* CaPdO3 (calcium palladium oxide) (Cmcm, orthorhombic): SevenNet-0+D3(BJ) (machine-learned potential) V/N 11.4 A^3/atom
* NbPtSi2 (niobium platinum silicide) (P4/nmm, tetragonal): DFT (PBEsol) V/N 15.0 A^3/atom
* Al2PAs (Pmc21, orthorhombic), at 4 GPa: r2SCAN meta-GGA V/N 20.7 A^3/atom
* YAuGe (yttrium gold germanide) (P63mc, hexagonal): DFT-LDA V/N 19.8 A^3/atom [measured: volume = 20.52 Å³/atom (diffraction)]
* Ti3Ir2Pt intermetallic (P4/mmm, tetragonal), biaxial ε∥ = +1.2%, (001) plane: DFT-LDA V/N 14.6 A^3/atom
* Rb2CrBr4 (rubidium chromium bromide) (I4/mmm, tetragonal): r2SCAN meta-GGA V/N 34.0 A^3/atom
* CaSc2AlO (calcium scandium aluminum oxide) (P4/mmm, tetragonal): DFT (PBEsol) V/N 17.9 A^3/atom
* LiGaGe (lithium gallium germanide) (F-43m, cubic): HSE12s V/N 17.7 A^3/atom [measured: LiGaGe (P63mc): volume = 17.07 Å³/atom (diffraction)]
* K2GaH5 (P4/mmm): N12 V/N 15.2 A^3/atom
* NaAlPH (P63mc): CAM-B3LYP V/N 17.4 A^3/atom
* chalcopyrite ZnSiP2, under uniaxial strain of +0.8% in the [100] direction: HSE06 hybrid DFT V/N 19.1 A^3/atom
* Y3InN (yttrium indium nitride) (Pm-3m, cubic), biaxial ε∥ = +0.75%, (001) plane: BEEF-vdW V/N 22.7 A^3/atom
* SrCuGe (P63/mmc), -0.8% biaxial strain in the (11-20) plane: r2SCAN meta-GGA V/N 23.2 A^3/atom
* Zn5SSe2Te2 (R3m, rhombohedral): r2SCAN meta-GGA V/N 20.1 A^3/atom
* Rb2ZnI3Cl (Immm): DFT-LDA V/N 34.4 A^3/atom
* SrSc2O4 (strontium scandium oxide) (Fd-3m, cubic): PET-MAD-S 1.6 (machine-learned potential) V/N 14.1 A^3/atom
* NaTl4Br3I2 (C2/m): rev-vdW-DF2 V/N 37.9 A^3/atom
* La3AlC (Pm-3m): mBEEF V/N 28.0 A^3/atom
* BaNiO3 (P63mc): r2SCAN meta-GGA (remark: doubtful) V/N 13.3 A^3/atom [measured: volume = 13.20 Å³/atom (diffraction)]
* Cs2Rb2Au2HCl (P2/m, monoclinic): PET-OMat-S (machine-learned potential) V/N 42.0 A^3/atom
* Ir4Ni intermetallic (R-3m, rhombohedral), biaxial ε∥ = -1%, (0001) plane: DFT (PBEsol) V/N 13.2 A^3/atom
* HfTe (hafnium telluride) (P-6m2, hexagonal), at 4 GPa: PET-OMat-S (machine-learned potential) V/N 22.8 A^3/atom
* Mg3ZnSeTe3 (Cm, monoclinic): r2SCAN meta-GGA V/N 30.6 A^3/atom
* Al3P2As (P3m1, trigonal): PET-OMAD-S (machine-learned potential) V/N 21.2 A^3/atom